Calculated properties

formula, space group, case, method, result, lab value
CoV, Pm3̄m, uniaxial strain ε = +1% along [110], PBEsol+DMFT, largest paramagnetic-state d-shell local moment at long times 0.742 μ_B; maximum instantaneous local moment of a d shell 1.960 μ_B; effective mass enhancement 2.056, -
YFe₄Cu₃O₁₂, Im3̄, ferromagnetic alignment, DFT (PBEsol), cell volume per atom 9.0 A^3/atom, "YFe4Cu3O12 (Im-3): volume = 9.76 Å³/atom (300 K, diffraction)"